First-principles data

TiHfZr₂ (P4/mmm) by mBEEF => volume 21.1 Å³/atom
Ta₄Au (I4/m), (110)-plane biaxial strain: -1% by HISS => volume 17.7 Å³/atom
Sc₃InO (Pm-3m) by MACE-MPA-0 (machine-learned potential) => volume 18.0 Å³/atom
B2AsN (P-4m2), at 4 GPa by DFT-LDA => volume 9.1 Å³/atom
monoclinic hafnium(IV) oxide (P2₁/c), (010)-plane biaxial strain: +2% by DFT (r2SCAN) => volume 11.6 Å³/atom [lab value: unstrained HfO2 (P21/c): volume 11.53 Å³/atom (diffraction)]
Sr₂BiBr₂ (I4/mmm) by SevenNet-0 (machine-learned potential) => volume 36.7 Å³/atom
Sn2PbSi5 (Cm) by DFT-LDA => volume 24.4 Å³/atom
Ca2AuAs (Fm-3m) by r2SCAN+D3(BJ) => volume 23.1 Å³/atom
TiFeMo (Imma) by DFT (r2SCAN) => volume 14.4 Å³/atom
anhydrous calcium sulfate (Pmn2₁) by DFT (r2SCAN) => volume 12.8 Å³/atom [lab value: CaSO4 (Cmcm): volume 12.73 Å³/atom (diffraction)]
NaCdPTe₄ (I-4) by MACE-MPA-0 (machine-learned potential) => volume 39.2 Å³/atom
Pb₃SiCl₂ (C2/m) by DFT (r2SCAN) => volume 30.3 Å³/atom
TaNbTi₂C₃ (R3m) by DFT (PBEsol) => volume 11.7 Å³/atom
La2AgF8 (C2/m) by hybrid DFT (HSE06) => volume 17.2 Å³/atom
hexagonal triberyllium dinitride, (0001)-plane biaxial strain: -1.2% by DFT (r2SCAN) => volume 6.6 Å³/atom [lab value: unstrained Be3N2 (Ia-3): volume 6.75 Å³/atom (diffraction)]
K2NiF4-type Ba₂ZrO₄, P = 3 GPa by SOGGA => volume 16.1 Å³/atom [lab value: Ba2ZrO4 (I4/mmm) at ambient pressure: volume 17.16 Å³/atom (diffraction)]